BaLa2ZnS5 (I4/mcm), neutral S vacancy, S-rich
functional: DFT-r2SCAN
E_f: 3.54 eV

ScNiCu (Imma), (010) surface, no spin
functional: DFT-r2SCAN
surface energy: 1.87 J/m²

platinum chromium oxide PtCr2O8 (P-3, no. 147)
functional: r2SCAN+rVV10
shear modulus of elasticity: 26 GPa
Young's modulus of elasticity: 61 GPa

SrCdSiSe4 (Ama2, no. 40)
functional: DFT-HSE06
magnetic moment: 0.00 μB per atom

La2Pd5Cu5 intermetallic (Pmmm, no. 47), (0 1 1) face
functional: DFT-r2SCAN
surface energy: 1.51 J/m²

MnCoGa (P4/nmm)
functional: DFT-r2SCAN
shear modulus of elasticity: 71 GPa
Young's modulus of elasticity: 181 GPa

wurtzite GaN, point defect Cu_i
functional: the study of a defect (r2SCAN, against HSE06's band edges)
defect formation energy (DFE) with EF at the center of the band gap, under defect-favoring growth conditions: 4.14 eV
E_f(Cu_i) at EF = E_VBM + Eg/2 with μ_Cu at its elemental value: 4.09 eV

SrPd4Pb2 (I4/mcm)
functional: DFT-r2SCAN
bulk modulus B0: 95 GPa

palladium hafnium zirconium oxide PdHf14ZrO32 (P1, no. 1)
functional: DFT-r2SCAN
magnetic moment: 0.00 μB per atom

strontium gallium oxide Sr3Ga4O9 (P-1, no. 2), point defect Cu_i
functional: r2SCAN, against HSE06's band edges
donor level below the CBM: 0.27 eV
EA − EV: 4.36 eV
ionization energy of the deepest defect level, measured from the nearer band edge: 1.11 eV

tetragonal Zn2TiO4
functional: DFT-r2SCAN
cell volume per atom: 10.8 Å³ per atom
experiment: volume 10.81 Å³/atom (diffraction)

Ti10CuSn6 intermetallic (P-31m, no. 162)
functional: DFT-r2SCAN
cell volume per atom: 18.6 Å³ per atom

Rb2SnO3 (Cmcm)
functional: DFT-r2SCAN
cell volume per atom: 19.1 Å³ per atom

tantalum selenide TaSe3 (P21/m, no. 11)
functional: r2SCAN+D4
heat of formation: -0.76 eV atom⁻¹

titanium tungsten silicide TiWSi (P-62m, no. 189), (11-21) face
functional: DFT-r2SCAN
surface energy: 2.40 J/m²

Al5C3N (P63mc, no. 186)
functional: r2SCAN+rVV10
cell volume per atom: 11.2 Å³ per atom
experiment: volume 11.22 Å³/atom (diffraction)

dysprosium nickel germanide DyNiGe2 (Cmcm, no. 63)
functional: DFT-r2SCAN
remark: 4f moments left out
magnetic moment: 0.00 μB per atom

lutetium hafnium tungsten oxide Lu7HfW8O32 (P1, no. 1)
functional: r2SCAN+U
shear modulus of elasticity: 77 GPa
Young's modulus of elasticity: 202 GPa

Ag2In3 intermetallic (P-3m1, no. 164)
functional: DFT-r2SCAN
cell volume per atom: 22.9 Å³ per atom

B2 NiAl (Pm-3m), (110) surface
functional: DFT-r2SCAN
remark: on (110), next to Al and Ni
r2SCAN final-state (FS) energy of H2 split into neighbouring adsorbates: -0.63 eV

ordered Mg0.2Hg0.8Te (I-4m2, no. 119), point defect Cu_i
functional: DFT-r2SCAN
Eb of one added Cu atom: -1.20 eV
relaxation volume of one Cu interstitial: 20.0 Å^3
ΔM_tot of the cell on adding one Cu atom: 0.00 μB

KNaBi2Ti4O12 (Amm2, no. 38)
functional: the study of doping limits (r2SCAN, against HSE06's band edges)
n-type Fermi-level limit below EC: 1.21 eV
lowest Fermi level attainable by p-type doping, referenced to the VBM: 2.18 eV

Ca4Ta6O19 (I23)
functional: r2SCANh
magnetic moment: 0.00 μB per atom

tantalum vanadium carbide TaV2C2 (R-3m, no. 166), dilute Cu dopant
functional: DFT-r2SCAN
solution energy of Cu: 1.68 eV
Cu dissolution enthalpy under solute-saturated conditions: 1.68 eV
misfit volume of Cu: 7.0 Å^3
enthalpy of solution at saturation relative to that from the pure element: 0.00 eV

Ca2Ni9Ga intermetallic (Cmmm, no. 65), (1 0 0) face
functional: DFT-r2SCAN
surface energy: 1.73 J/m²

ZrTaN2 (P4/mmm), (100) surface
functional: r2SCAN+rVV10
E_vac − EF: 2.64 eV

BaSn2O3 (C2/c)
functional: HSE06+D3
heat of formation: -1.90 eV atom⁻¹

CaAl2Se2S2 (Fddd), no spin
functional: r2SCAN+rVV10
cell volume per atom: 23.1 Å³ per atom

Ca2AuSi2 (C2/m)
functional: DFT-r2SCAN
shear modulus of elasticity: 34 GPa
Young's modulus of elasticity: 81 GPa

Sr7Ag3 intermetallic (P63mc, no. 186), (10-12) face
functional: DFT-r2SCAN
surface energy: 0.46 J/m²

ordered Cd0.875Zn0.125Te (F-43m, no. 216), point defect Cu_Zn
functional: the study of a defect (r2SCAN+rVV10, along one configuration coordinate)
defect emission linewidth (FWHM) at T = 300 K: 0.12 eV

L21 Ru2CrGe
functional: DFT-r2SCAN
largest atom-resolved magnetic moment: 2.33 μB
volume magnetization μ0M: 0.00 T
energy advantage of parallel spin alignment over the best alternative arrangement: -62 meV per magnetic atom
experiment: ordered moment 1.45 μB (powder, for Cr, 5 K, neutron diffraction)